| Compound | Symmetry | System | Method | Remark | Result | observed |
|---|---|---|---|---|---|---|
| MnFeB2 | P2_1/m | (001) plane strained biaxially by +0.5% | PBEsol | - | net spin moment 0.77 μ_B/atom | unstrained MnFeB2 (alloy, Pnma): saturation moment per atom = 0.6816 μB (magnetometry) |
| HfCd2 | P6_3/mmc | - | PBEsol | - | density 11.08 g/cm3; mean distance to the closest neighbouring atom 2.888 angstrom; lattice parameter a 5.594 angstrom; c lattice constant 8.918 angstrom; ⟨d⟩ from the Hf site to its 16 NNs 3.285 angstrom | - |
| RuBi2FeO6 | R3 | - | PET-OMat-S (machine-learned potential) | - | isotropic shear modulus μ (Hill approximation) 32.92 GPa; isotropic Young's modulus in the Voigt–Reuss–Hill (VRH) scheme 89.33 GPa; elastic constant C11 187.0 GPa; elastic constant C12 127.2 GPa; elastic constant C13 70.70 GPa; elastic constant C33 104.3 GPa | - |
| ordered Hf0.6Zr0.4Se2 | P-3m1 | (0001) plane strained biaxially by +1% | PBEsol | doubtful: the gap is so narrow that the bands may be crossed or inverted | calculated minimum vertical band gap 0.871 eV | - |
| argutite (GeO2) | - | - | rigid-ion Morse (force field) | - | total energy with respect to the P3221 structure -32.71 meV atom⁻¹ | - |
| Ni2CoInBi | P3m1 | - | SevenNet-0 (machine-learned potential) | doubtful: it relaxed to a cell whose proportions differ from the given one's by over 8% | lowest optical phonon frequency at Γ (imaginary shown as negative) 59.62 cm^-1 | - |
| cubic perovskite CaVO3 | - | - | revPBE | doubtful | highest spin moment of any atom 0.255 μB | - |
| LiAg3O2 | Ibam | shear strain of +1.12% between the [010] and [001] directions | PET-OMAD-S+D3(BJ) (machine-learned potential) | - | elastic strain energy 0.146 meV atom⁻¹; shear stress 0.317 GPa | - |